Crystal	Space group	System	Method	Remark	Result	measured
In2PAs	P-4m2	-	PBEsol	without LO-TO splitting	highest zone-center phonon frequency 295 cm-1	-
La6ZnPbC2	P4/mmm	-	PBE+D3	-	formation energy -0.22 eV/atom	-
delafossite CuLaO2	R-3m	-	PBEsol	-	volume 17.7 Å³/atom	volume 18.10 Å³/atom (diffraction)
MgSnO2	Imma	-	LAK	doubtful	hole mass (harmonic mean over directions) 0.491 m_e	-
CdAl2Se2Te2	C2	-1.5% biaxial strain in the (001) plane	PW91	-	mean electron effective mass 0.20 m_e	-
TiSbSe2Te2	Pm	-	MACE-MPA-0 (machine-learned potential)	-	formation energy -0.54 eV/atom	-
HfZrS2Se2	-	two-dimensional (2D) nanosheet, +0.75% in-plane biaxial strain	PBE	-	electron affinity 5.15 eV	-
YGa2N3	C2/c	-	HSEsol	-	computed band gap 2.73 eV	-
InGa2AlSb4	Pmm2	-2.4% biaxial strain in the (001) plane	PBEsol	-	volume 29.4 Å³/atom	-
Ni2Zn2SbAs	P4mm	uniaxial [001] strain of -1.5%	PBEsol	-	density of states within about 0.2 eV of the Fermi level 0.398 states/eV per atom; uniaxial stress, positive in tension -2.219 GPa	-
MoIrCoNi	Pmmm	-	PBEsol	without LO-TO splitting	highest zone-center phonon frequency 241 cm-1	-
Nb3VC2N2	Cm	-1% uniaxial strain along [001]	PET-OMat-S (machine-learned potential)	-	volume 10.8 Å³/atom	-
Ir2RhAl3	P4/mmm	-	r2SCAN	-	formation energy -1.10 eV/atom	-
Sn2Re2S7Se	P3m1	-	PBE+D3(BJ)	-	formation energy -0.25 eV/atom	-
CdGeO3	R-3c	under biaxial strain of +2% in the (0001) plane, other dimensions fixed	PBEsol	doubtful	mean electronic relative permittivity 5.638; long-wavelength refractive index (mean over directions) 2.374	-
WMo2	Fmmm	+3% uniaxial strain along [001]	PET-OMat-S (machine-learned potential)	-	energy relative to the unstrained cell 13.01 meV/atom; uniaxial stress, positive in tension 8.678 GPa	-
VPd3Ni2SiGe2	Pm	(001)-plane biaxial strain: +2.4%	revTPSS	-	density of states within about 0.2 eV of the Fermi level 0.609 states/eV per atom; spin polarisation near the Fermi level -13.34 %; largest spin moment on one atom 1.276 μB	-
LiZn2Tl	I4/mmm	-	PBE	-	density 7.649 g/cm³; mean distance to the nearest neighbour 2.945 Å; lattice constant a 4.165 Å; lattice constant c 8.560 Å; mean distance from the Zn site to its 12 nearest neighbours 2.973 Å	-
HfTi3Si2Ge2	Pm	under an applied pressure of 4.5 GPa	vdW-DF-cx	-	density of states within about 0.2 eV of the Fermi level 0.275 states/eV per atom	-
CuIn2AsS2	I-4m2	-	PBEsol	-	density 5.176 g/cm³; mean distance to the nearest neighbour 2.429 Å; lattice constant a 4.075 Å; lattice constant c 16.70 Å; mean distance from the As site to its 4 nearest neighbours 2.585 Å	-
Eu2Pd2Al	Fdd2	-	PBE+U	-	volume 24.2 Å³/atom	-
Co6Zn2CSe	P4/mmm	-	PBEsol	-	volume 12.6 Å³/atom	-
ilmenite-type LiNbO3	R-3	-	r2SCAN	-	volume 11.1 Å³/atom	volume 11.26 Å³/atom (diffraction)
Hf3Ru2N5	Immm	-	SevenNet-l3i5 (machine-learned potential)	-	formation energy -0.91 eV/atom	-